cubic LiMgN (space group F4̄3m, cubic)
functional: hybrid DFT (HSE06)
computed E_g: 3.52 eV
experiment: LiMgN (alloy, Fm-3m): band gap 3.2 eV (photoacoustic spectroscopy)

BeCN2 (space group Fmm2)
functional: hybrid DFT (HSE06)
computed E_g: 4.06 eV

ZnSe
functional: DD-RSH-CAM with spin-orbit coupling
computed E_g: 2.91 eV
experiment: band gap 2.67 eV (cubic, 300 K)

trigonal PbZnTe₂ (space group P3m1, trigonal)
functional: hybrid DFT (HSE06)
computed E_g: 1.26 eV